Simulation summary

We ran r²SCAN+U on Cu₂LaO₄ (space group I4₁/a) and found that its bulk modulus B is 156 GPa.
We ran r²SCAN+rVV10 on CdBi3 (space group Im-3m) and found that its bulk modulus B is 52 GPa.
We ran r²SCAN+rVV10 on SiTa₂Te₄ (space group P-1) and found that its bulk modulus B is 42 GPa.
When PHF4 (space group Pnma) is calculated with r²SCAN+rVV10, the bulk modulus B is 14 GPa.
When O₄SbY (space group P2/c) is calculated with r²SCAN, the bulk modulus B is 121 GPa.
As measured, CaTe (Fm-3m) has a bulk modulus of 41.8 GPa (high-pressure X-ray diffraction). When CaTe (space group P6₃/mmc) is calculated with r²SCAN, the bulk modulus B is 40 GPa.
We ran r²SCAN on Cu2ZnGaSi2P3S3 (space group P31) and found that its bulk modulus B is 91 GPa.
When CuMg₂Pt (space group Fm-3m) is calculated with r²SCAN+rVV10, the bulk modulus B is 108 GPa.
We ran r²SCAN+rVV10 on F₈OS (space group Cm) and found that its bulk modulus B is 9 GPa.
We ran r²SCAN on Mg2NiGa (space group F-43m) and found that its bulk modulus B is 82 GPa.
We ran r²SCAN on As₄FeMn₅ (space group P-4m2) and found that its bulk modulus B is 57 GPa.
We ran r²SCAN+rVV10 on AgAuK₂ (space group Cmcm) and found that its bulk modulus B is 24 GPa.